Calculated properties

## 6H-BaGeO3 in P63/mmc
DFT-r2SCAN results
bulk modulus: 156 GPa

## CuInSnSe4 in I-4
r²SCAN+rVV10 results
mass per unit volume: 5.57 g/cc
energy above the lowest-energy combination of other phases: 15 meV/atom
crystal binding energy relative to isolated atoms: 3.47 eV atom⁻¹
experimental value: CuInSnSe4 (tetragonal): density = 5.58 g/cm³ (calculated from X-ray cell)

## orthorhombic Ta<sub>3</sub>W<sub>8</sub>N<sub>18</sub> in Amm2
DFT-r2SCAN results
enthalpy of formation: -0.7 eV atom⁻¹

## tetragonal RbBaZrNbO<sub>6</sub> in P4/nmm
DFT-HSE06 results
calculated minimum direct band gap: 3.74 eV

## AuInSe2 in I-42m, temperature: 300, carriers: electrons, doping: 19
AMSET in r²SCAN with spin-orbit coupling results
AMSET electron drift mobility at T = 300 K: 40 cm2/V·s
n-type Seebeck coefficient S (10¹⁹ cm⁻³, 300 K, AMSET): -208 uV/K
n-type PF_max at 300 K calculated with AMSET: 5.5 μW/(cm K²)

## SrCe2O4 in I-42d
DFT-r2SCAN results
mass per unit volume: 6.87 g/cc
energy above the lowest-energy combination of other phases: 71 meV/atom
crystal binding energy relative to isolated atoms: 6.40 eV atom⁻¹

## hexagonal KTaTe<sub>2</sub> in P6<sub>3</sub>/mmc
r²SCAN+rVV10 results
cell volume per atom: 28 Å³/atom

## trigonal CaY<sub>11</sub>Rh<sub>6</sub>Pt<sub>30</sub> in P-3m1, B in an interstitial position (B<sub>i</sub>)
DFT-r2SCAN results
binding energy of an extra boron atom to the host lattice: 3.15 eV
volume occupied by a single inserted B atom: 5.7 Å^3
change in the cell's net magnetic moment due to a single boron interstitial: -1.72 μ_B

## triclinic AlSi<sub>2</sub>B<sub>4</sub>O<sub>5</sub>N<sub>4</sub>(OH) in P1
DFT-r2SCAN results
shear modulus: 51 GPa
elastic modulus (E): 124 GPa

## Ti5NbC6 in C2/m
DFT-r2SCAN results
net spin moment: 0.0 μ_B/atom

## orthorhombic TiV<sub>2</sub>B<sub>4</sub> in Immm
DFT-PBEsol results
shear modulus: 253 GPa
elastic modulus (E): 584 GPa

## tetragonal ordered Mg<sub>0.625</sub>Zn<sub>0.375</sub>O in P4/mmm
DFT-r2SCAN results
shear modulus: 109 GPa
elastic modulus (E): 272 GPa

## monoclinic Sc<sub>2</sub>Co<sub>3</sub>Al<sub>9</sub>(11-1) slab in C2/c, NSP calculation
DFT-r2SCAN results
γ<sub>surf</sub>: 2.0 J/m2

## monoclinic CaLaAlGeN<sub>4</sub> in P2<sub>1</sub>
an estimate of Ce³⁺'s light (r²SCAN+U ΔSCF and a learned potential's force constants) results
estimated ΔE<sub>Stokes</sub>(Ce³⁺): 0.19 eV
estimated FWHM of each of the two Ce³⁺ emission bands at 300 K: 180 meV

## rhombohedral PbGeO<sub>3</sub> (lead metagermanate) in R-3
DFT-r2SCAN results
enthalpy of formation: -1.6 eV atom⁻¹

## trigonal La<sub>5</sub>Ge<sub>2</sub>Se<sub>2</sub> in P-3m1
r²SCAN+D4 results
mass per unit volume: 5.76 g/cc
electronic DOS g(E<sub>F</sub>): 0.489 per eV per atom

## tetragonal RbIr<sub>4</sub>GaAl<sub>2</sub>Ge in I4mm
r²SCAN+rVV10 results
cell volume per atom: 17 Å³/atom

## tetragonal Ca<sub>5</sub>Al<sub>6</sub>V<sub>4</sub>O<sub>24</sub> in I4<sub>1</sub>22
a learned potential, on a structure that the potential relaxed and DFT didn't results
equilibrium volume V<sub>0</sub> from ML force field relaxation only (no DFT relaxation): 11.33 Å³/atom
E<sub>f</sub> (MLIP energy and geometry, not DFT-relaxed): -3.145 eV atom⁻¹
ΔE<sub>MLIP</sub> vs. competing phases (MLIP-relaxed, not DFT-relaxed): 34 meV/atom

## cubic ScNi<sub>4</sub>Ge in F-43m
DFT-r2SCAN results
bulk modulus: 161 GPa

## monoclinic KGe<sub>3</sub>As<sub>3</sub> in C2/m
r²SCAN+rVV10 results
Wulff-averaged surface energy: 0.36 J/m2
Wulff area ratio A<sub>hkl</sub>/A<sub>total</sub> for the dominant form: 27 %
ECS flatness: 1.24
elongation of the equilibrium morphology: 1.99
sphericity of the equilibrium crystal shape: 0.83
formation energy at a particle size of 5 nm: -0.144 eV atom⁻¹

## triclinic BaLa<sub>3</sub>Ru<sub>7</sub>IrB<sub>8</sub> in P-1
DFT-r2SCAN results
cell volume per atom: 15 Å³/atom

## monoclinic ScVO<sub>4</sub> (scandium orthovanadate) in P2/c, (010) facet
band alignment in G0W0 (on r²SCAN's bands) results
E<sub>vac</sub> − E<sub>VBM</sub> at the G0W0 level: 8.63 eV
electron affinity from one-shot GW: 5.21 eV

## tetragonal BaAg<sub>2</sub>Se<sub>2</sub> in I4/mmm, face: (0 0 1)
r²SCAN+rVV10 results
surface energy of the most stable (001) termination: 0.71 J/m2

## trigonal Zr<sub>5</sub>Pb<sub>2</sub>B<sub>8</sub> in P-3m1
DFT-r2SCAN results
elongation of the equilibrium morphology: 1
ECS flatness: 11.53
Wulff area ratio A<sub>hkl</sub>/A<sub>total</sub> for the dominant form: 86 %
Wulff-averaged surface energy: 0.47 J/m2
sphericity of the equilibrium crystal shape: 0.41

## rhombohedral EuB<sub>2</sub>O<sub>4</sub> (europium(II) metaborate) in R-3
DFT-r2SCAN results
cell volume per atom: 12 Å³/atom
experimental value: EuB2O4 (Pbcn): volume = 12.34 Å³/atom (diffraction)

## orthorhombic BaAcSiO<sub>3</sub>N in Pnma
DFT-r2SCAN results
calculated E<sub>g</sub>: 3.5 eV

## orthorhombic Zr<sub>2</sub>Pb in Pnma, O in an interstitial position (O<sub>i</sub>)
DFT-r2SCAN results
change in the cell's net magnetic moment due to a single oxygen interstitial: 1.18 μ_B

## trigonal PbCd<sub>7</sub>Cl<sub>12</sub>F<sub>6</sub> in P312
HSE06+D3 results
calculated minimum direct band gap: 3.00 eV
calculated band-gap energy (incl. SOC): 2.99 eV
mass per unit volume: 4.47 g/cc
energy above the lowest-energy combination of other phases: 90 meV/atom

## tetragonal CsGaO<sub>2</sub> in I-42d
DFT-HSE06 results
calculated E<sub>g</sub>: 5.0 eV

## monoclinic ErOF (erbium oxide fluoride) in P2<sub>1</sub>/c
DFT-r2SCAN results
enthalpy of formation: -4.3 eV atom⁻¹

## orthorhombic ScPtGa<sub>2</sub> in Cmcm
DFT-r2SCAN results
bulk modulus: 130 GPa

## tetragonal Cu<sub>2</sub>InBS<sub>4</sub> in I-4
r²SCAN+rVV10 results
cell volume per atom: 17 Å³/atom